[MACE-MPA-0 (machine-learned potential)] Cu₂Bi₂ZrO₄SeS [Cmcm]: lowest optical phonon frequency at Γ (imaginary shown as negative) = -162.4 cm-1
[HSE06 hybrid DFT] In3Ga3Al4P6Sb4 [Cm]: theoretical E_gap = 0.26 eV
[r2SCAN meta-GGA] Sr₃Cu₂Fe₂O₅S₂ [I4/mmm], (001)-plane biaxial strain: +1%: electronic density of states near the Fermi level (within about 0.4 eV) = 0.224 states/eV per atom, spin polarization around the Fermi energy = -44.34 %, maximum spin magnetic moment on a single atom = 3.953 Bohr magnetons, E(ε) − E(0) = 1.970 meV/atom, mean biaxial stress (tension positive) = 2.300 GPa
[MACE-MPA-0 (machine-learned potential)] CoNi3Al4 [Pmmm], +2% biaxial strain in the (100) plane, other dimensions held: E(ε) − E(0) = 10.38 meV/atom, mean biaxial stress (tension positive) = 6.598 GPa
[SOGGA11] Y₂S₂Se [Immm]: atomic volume = 28.2 A^3/atom
[r2SCAN meta-GGA] MgNiO₂ [Pmmm]: atomic volume = 9.1 A^3/atom
[r2SCAN meta-GGA] Hg₄AgCuAl₂ [R3̄m] (remark: doubtful: it includes the strain energy of another functional's geometry): ΔHf = 0.24 eV/atom
[r2SCAN meta-GGA] Ir₄AgCu [Amm2], ε = +2.4% along [010], all other strain components zero: theoretical E_gap = 0.00 eV
[r2SCAN meta-GGA] MgGa₂SnO₆ [R3]: atomic volume = 10.4 A^3/atom
[SCAN0] Zn₂SnSiSb₄ [I4̄]: atomic volume = 28.8 A^3/atom
[PET-MAD-S 1.6+D3(BJ) (machine-learned potential)] C₇H₃F₂N [P2₁/m]: atomic volume = 11.5 A^3/atom [measured: volume 11.80 Å³/atom (172 K, diffraction)]
[GGA-PBEsol] BaAgBr6 [C2/m]: theoretical E_gap = 0.00 eV